Calculated properties

PBEsol run on Zn3InAlO6 in No. 160 finished: m_e* = 0.23 mₑ
PBE run on Nb3Te4 in P63/m, +0.5% biaxial strain in the (0001) plane finished: volume per atom = 26.3 Å3/atom [observed: unstrained Nb3Te4 (P63/m): volume 25.69 Å³/atom (diffraction)]
PBE+D3(BJ) run on MoReS2Se2 in No. 187 finished: N(E) within ~0.2 eV of E_F = 0.454 states/eV per atom, electron spin polarization in an energy window around E_F = 13.67 %, max. atomic spin moment m_s = 0.409 μ_B
PBE run on Li3Ga in No. 225 finished: volume per atom = 16.4 Å3/atom
SevenNet-0 (machine-learned potential) run on Li2TaNbO6 in R-3, -1.2% uniaxial strain along [0001] finished: volume per atom = 11.0 Å3/atom
PET-MAD-S 1.6 (machine-learned potential) run on wurtzite ZnS finished: volume per atom = 19.6 Å3/atom [observed: volume 19.81 Å³/atom (diffraction)]
PBE run on BeCdNF in No. 156, pressure: 5 GPa finished: N(E) within ~0.2 eV of E_F = 0.159 states/eV per atom
LDA run on Ba4ZrSnO8 in No. 12 finished: volume per atom = 16.2 Å3/atom
RPBE run on Si3P4 in No. 176 (remark: doubtful: the gap is so narrow that the bands may be crossed or inverted) finished: computed min. direct gap = 0.085 eV
PBEsol run on MoN in No. 194, +1.6% equibiaxial strain in (10-10) finished: N(E) within ~0.2 eV of E_F = 0.420 states/eV per atom
PBEsol run on Ga3P2As in P3m1 finished: lattice constant a = 3.896 angstrom, unit cell dimension c = 9.546 angstrom, density ρ = 4.580 g/cm3, ⟨d_NN⟩ = 2.367 angstrom, shortest Ga–X distance (X in the first shell) = 2.351 angstrom, longest Ga bond length in the first coordination shell = 2.446 angstrom
MACE-MPA-0 (machine-learned potential) run on TaV2CN2 in P3m1 finished: volume per atom = 9.7 Å3/atom